According to r²SCAN-L, CrTi5ZrN7 in R3m has a theoretical band-gap energy of 0.00 eV.
At the DFT (LDA) level, CuTi4Al5 in P4/mmm (+1.5% shear deformation between [001] and [110]) shows a theoretical band-gap energy of 0.00 eV.
According to DD-RSH-CAM, Na4CdAs2 in R-3m has a theoretical band-gap energy of 1.38 eV.
According to r²SCAN+rVV10, Ti4IrNi3 in R-3m (under biaxial strain of -0.8% in the (0001) plane) has a theoretical band-gap energy of 0.00 eV.
At the SCAN level, AgSnAs in C2 shows a theoretical band-gap energy of 0.00 eV.
According to HSEsol, HfZrPdS6 in P1 (under biaxial strain of +1% in the (010) plane) has a theoretical band-gap energy of 1.44 eV.
At the WC level, KMg4As3 in R-3m shows a theoretical band-gap energy of 0.81 eV.
According to TPSS, SnGeO4 in Cmmm (+1.2% biaxial strain in the (100) plane) has a theoretical band-gap energy of 0.81 eV.
At the LC-ωPBE level, ordered Li3Ba2Ta0.5Nb0.5N4 in C2 shows a theoretical band-gap energy of 8.65 eV.
According to HSEsol, TiAl2 in Cmcm (on the lattice of TiSi2) has a theoretical band-gap energy of 0.00 eV.
According to DFT-r2SCAN, Ta5Rh in C2/m has a theoretical band-gap energy of 0.00 eV.
According to DFT-HSE06, MnRh2In in P4/mmm has a theoretical band-gap energy of 0.00 eV.
According to DFT-HSE06, LaZr2Sn in Cmcm has a theoretical band-gap energy of 0.00 eV.
According to evGW@r²SCAN, ordered GaSe0.5S0.5 in Cm (uniaxial [100] strain of -2%) (remark: doubtful: the step to a band edge, which was taken from another method's bands, may not hold here) has a theoretical band-gap energy of 2.57 eV.
At the rSCAN level, In2Se in Pn-3m shows a theoretical band-gap energy of 0.00 eV.
At the DFT-HSE06 level, RhNiPt2Al4 in Imm2 (uniaxial [010] strain of -1.6%) shows a theoretical band-gap energy of 0.00 eV.
According to DFT-PBEsol, NbPtAl in P-62m (keeping the NbPtIn lattice) has a theoretical band-gap energy of 0.00 eV.
According to DFT-HSE06, Tl3NbP2Cl2 in Fmm2 has a theoretical band-gap energy of 1.44 eV.
At the DD-r²SCANH level, α-Si3N4 (+3.6% shear deformation between [0001] and [11-20]) shows a theoretical band-gap energy of 7.10 eV. When unstrained Si3N4 (P31c) is measured, the optical gap is 5.6 eV (powder, diffuse reflectance edge).
According to HSEsol, ordered Ba0.5Sr0.5Ca2PBi in P4mm (P4mm ordering, 100% unlike pairs) has a theoretical band-gap energy of 1.52 eV.
According to DFT-HSE06, TaRu in P4/mmm (at 8 GPa) has a theoretical band-gap energy of 0.00 eV.
At the optB88-vdW level, ordered Zn0.6Hg0.4S0.8Te0.2 in Imm2 ((001) in-plane biaxial strain of +1.6%, no out-of-plane cell relaxation) shows a theoretical band-gap energy of 0.00 eV.
At the LAK level, ZrCu2Sn in P63/mmc shows a theoretical band-gap energy of 0.00 eV.
At the DSH level, Ca2SF2 in P-3m1 shows a theoretical band-gap energy of 6.17 eV.
At the DFT-HSE06 level, MoNi7 in P-6m2 (under biaxial strain of +1% in the (0001) plane) shows a theoretical band-gap energy of 0.00 eV.
According to DFT-HSE06, Ge4SeTe3 in Pm (at 2 GPa) has a theoretical band-gap energy of 0.51 eV.
At the DFT-HSE06 level, HfFeCo4 in F-43m shows a theoretical band-gap energy of 0.00 eV.
According to DFT (LDA), CrAl2 in Pnma (antiferromagnetic order between adjacent (010) planes) has a theoretical band-gap energy of 0.00 eV.
According to DFT-r2SCAN, AgNiS2 in P63/mmc has a theoretical band-gap energy of 0.00 eV.
According to vdW-DF3-opt1, Cd3N2 in P-3m1 has a theoretical band-gap energy of 0.00 eV.
At the AM05 level, Ga4AlN2As3 in R3m shows a theoretical band-gap energy of 0.00 eV.
At the HSEsol level, Mo3S4 in R-3 shows a theoretical band-gap energy of 0.00 eV. As measured, it has a band gap of 0 eV (Mo6PbS8 type, a metal, no gap).